r²SCAN+rVV10 predicts that Sb_{Te} in Ba₂Ag₂SeTeF₂ (P4mm, #99) (1/4 substitution) has a theoretical widest band gap in the vicinity of the Fermi level of 1.479 eV and a theoretical energy gap between occupied and unoccupied states of 0.000 eV.
PBEsol predicts that Cs₂Sr₂AsBi (P4mm, #99) has a theoretical widest band gap in the vicinity of the Fermi level of 0.903 eV and a theoretical energy gap between occupied and unoccupied states of 0.903 eV.
HSE06 predicts that FrAuCl₃ (I4/mmm, #139) has a theoretical widest band gap in the vicinity of the Fermi level of 1.986 eV and a theoretical energy gap between occupied and unoccupied states of 1.522 eV.
B1WC predicts that Nb substituting for Se in β-InSe (P63/mmc) (1 in 16) (remark: doubtful) has a theoretical widest band gap in the vicinity of the Fermi level of 0.553 eV and a theoretical energy gap between occupied and unoccupied states of 0.553 eV. Measurements on undoped InSe (P63/mmc) find a band gap of 1.27 eV (300 K, optical absorption).
PBEsol+D3(BJ) predicts that CaAl₂Se₄ (Cccm, #66) has a theoretical widest band gap in the vicinity of the Fermi level of 2.962 eV and a theoretical energy gap between occupied and unoccupied states of 2.962 eV.
DD-r²SCANH gives As_{Ga} (4-fold site) in monoclinic Ga₂O₃ (1/12 substitution) a theoretical widest band gap in the vicinity of the Fermi level of 4.095 eV and a theoretical energy gap between occupied and unoccupied states of 4.095 eV. When undoped Ga2O3 (monoclinic, C2/m) is measured, the band gap is 4.9 eV.
HISS gives InGaBAs3 (P1) a theoretical widest band gap in the vicinity of the Fermi level of 0.915 eV and a theoretical energy gap between occupied and unoccupied states of 0.915 eV.
r²SCAN+D3(BJ) gives neutral V_{Sc} (site 3 of 4) in Sc₄HfTiO₁₀ (Cm, #8) (calculated in a cell of 48 atoms) a theoretical widest band gap in the vicinity of the Fermi level of 2.471 eV and a theoretical energy gap between occupied and unoccupied states of 0.000 eV.
SOGGA11-X predicts that Sc_{Y} in Y₂Si₂O₇ (P2₁/m, #11) (1/8 substitution) has a theoretical widest band gap in the vicinity of the Fermi level of 9.124 eV and a theoretical energy gap between occupied and unoccupied states of 9.124 eV.
HSE06 gives Cl_{F} in Sr₃SeF₃ (R3̄, #148) (1/12 substitution) a theoretical widest band gap in the vicinity of the Fermi level of 2.415 eV and a theoretical energy gap between occupied and unoccupied states of 1.446 eV.
HSE06 gives neutral Ga_{Al} in InGaAl₂P₄ (I4̄2m, #121) (calculated in a cell of 40 atoms) a theoretical widest band gap in the vicinity of the Fermi level of 2.333 eV and a theoretical energy gap between occupied and unoccupied states of 2.333 eV.
HSE06 gives neutral V_{Sb} (next to 4 In) in In₂Al₃As₃Sb₂ (Imm2, #44) (calculated in a cell of 50 atoms) a theoretical widest band gap in the vicinity of the Fermi level of 1.157 eV and a theoretical energy gap between occupied and unoccupied states of 0.000 eV.
HSE06 predicts that In_{Pb} (site 2 of 2) in PbO (P2₁2₁2₁, #19) (1/16 substitution) has a theoretical widest band gap in the vicinity of the Fermi level of 1.369 eV, a theoretical energy gap between occupied and unoccupied states of 1.369 eV, a cell spin magnetic moment of 1 μB and a max. atomic spin moment m_s of 0.116 μB. When undoped PbO (litharge (α, tetragonal), P4/nmm) is measured, the band gap is 1.9 eV.
HSEsol gives In₃Ga₄AlN₈ (Pm, #6) a theoretical widest band gap in the vicinity of the Fermi level of 1.877 eV and a theoretical energy gap between occupied and unoccupied states of 1.877 eV.
r2SCAN gives LiCuIn₂Se₄ (I4̄2m, #121) a theoretical widest band gap in the vicinity of the Fermi level of 0.632 eV and a theoretical energy gap between occupied and unoccupied states of 0.632 eV. Experimentally, LiCuIn2Se4 (alloy, I-42d) has a band gap of 1.5 eV.
HISS predicts that MgSiPAs (I2₁2₁2₁, #24) has a theoretical widest band gap in the vicinity of the Fermi level of 2.159 eV and a theoretical energy gap between occupied and unoccupied states of 2.159 eV.
CAM-B3LYP predicts that Se_{O} (next to 2 Nb) in KNbO₃ (P4mm, #99) (1/24 substitution) has a theoretical widest band gap in the vicinity of the Fermi level of 4.533 eV and a theoretical energy gap between occupied and unoccupied states of 4.533 eV.
DD-r²SCANH gives neutral Al_{Sb} (next to 3 Al and 1 Ga) in GaAl₄PSb₄ (Cm, #8) (calculated in a cell of 30 atoms) (remark: doubtful: the moment doesn't fit the electron count, so bands are partly filled on this k-mesh) a theoretical widest band gap in the vicinity of the Fermi level of 0.296 eV, a theoretical energy gap between occupied and unoccupied states of 0.000 eV, a cell spin magnetic moment of 1 μB and a max. atomic spin moment m_s of 0.110 μB.
HSE06 predicts that Se_{S} in MgAg₂GeS₄ (I4̄, #82) (1/16 substitution) has a theoretical widest band gap in the vicinity of the Fermi level of 2.384 eV and a theoretical energy gap between occupied and unoccupied states of 2.384 eV.
HISS gives Pb substituting for Tl in RbTlI2 (R-3m) (1 in 7) a theoretical widest band gap in the vicinity of the Fermi level of 2.807 eV, a theoretical energy gap between occupied and unoccupied states of 1.044 eV, a cell spin magnetic moment of 1 μB and a max. atomic spin moment m_s of 0.513 μB.
Hartree-Fock gives neutral V_{F} (5-fold site) in Cs₂MoF₅ (P4/mmm, #123) (calculated in a cell of 32 atoms) a theoretical widest band gap in the vicinity of the Fermi level of 9.214 eV and a theoretical energy gap between occupied and unoccupied states of 9.214 eV.
HSE06 gives ilmenite-type CoMnO₃ a theoretical widest band gap in the vicinity of the Fermi level of 2.209 eV, a theoretical energy gap between occupied and unoccupied states of 2.209 eV and a max. atomic spin moment m_s of 2.716 μB.
B3PW91 gives Ga_{As} in Ca₃AsP₂ (P6̄2m, #189) (1/6 substitution) a theoretical widest band gap in the vicinity of the Fermi level of 0.934 eV, a theoretical energy gap between occupied and unoccupied states of 0.934 eV, a cell spin magnetic moment of 2 μB and a max. atomic spin moment m_s of 0.330 μB.
HISS predicts that Sn_{Bi} (site 2 of 2) in SrBi₂ZrO₆ (R3, #146) (1/8 substitution) (remark: doubtful: the cell isn't fully relaxed) has a theoretical widest band gap in the vicinity of the Fermi level of 1.995 eV, a theoretical energy gap between occupied and unoccupied states of 1.963 eV, a cell spin magnetic moment of 1 μB and a max. atomic spin moment m_s of 0.182 μB.
optB88-vdW predicts that neutral Nᵢ in VNCl₄ (P1̄, #2) (calculated in a cell of 36 atoms) (remark: doubtful) has a theoretical widest band gap in the vicinity of the Fermi level of 0.567 eV.
HSE06 gives a vanadium atom occupying a Zn lattice site (site 2 of 4) in Cd₃HgZn₄Te₈ (R3m, #160) (1/12 substitution) a theoretical widest band gap in the vicinity of the Fermi level of 0.901 eV, a theoretical energy gap between occupied and unoccupied states of 0.901 eV, a cell spin magnetic moment of 3 μB and a max. atomic spin moment m_s of 2.708 μB.
DD-r²SCANH predicts that neutral V_{Lu} in FrLuO₂ (P6₃/mmc, #194) (calculated in a cell of 32 atoms) (remark: doubtful: the cell's symmetry or starting geometry may have kept it from a lower structure) has a theoretical widest band gap in the vicinity of the Fermi level of 2.720 eV, a theoretical energy gap between occupied and unoccupied states of 0.000 eV, a cell spin magnetic moment of 3 μB and a max. atomic spin moment m_s of 0.455 μB.
HSE06 predicts that Bi_{Zn} in chalcopyrite ZnGeP₂ (I4̄2d, #122) (1/10 substitution) has a theoretical widest band gap in the vicinity of the Fermi level of 1.241 eV and a theoretical energy gap between occupied and unoccupied states of 0.000 eV. Measurements on undoped ZnGeP2 (I-42d) find a band gap of 2.05 eV (experimental pseudodirect gap quoted from Landolt-Börnstein).
PBEsol gives Fe_{Pt} in CsHPtF₆ (C2, #5) (1/4 substitution) a theoretical widest band gap in the vicinity of the Fermi level of 1.381 eV and a theoretical energy gap between occupied and unoccupied states of 0.354 eV.
MS2 gives Al₆P₂As₃Sb (P3m1, #156) a theoretical widest band gap in the vicinity of the Fermi level of 0.856 eV and a theoretical energy gap between occupied and unoccupied states of 0.856 eV.
DD-RSH-CAM predicts that BaTiN2 (P4/nmm) has a theoretical widest band gap in the vicinity of the Fermi level of 2.075 eV and a theoretical energy gap between occupied and unoccupied states of 2.075 eV.
HSE06 predicts that P_{S} (next to 4 Cd) in Cd₃ZnS₂Te₂ (Pm, #6) (1/8 substitution) has a theoretical widest band gap in the vicinity of the Fermi level of 1.435 eV and a theoretical energy gap between occupied and unoccupied states of 0.000 eV.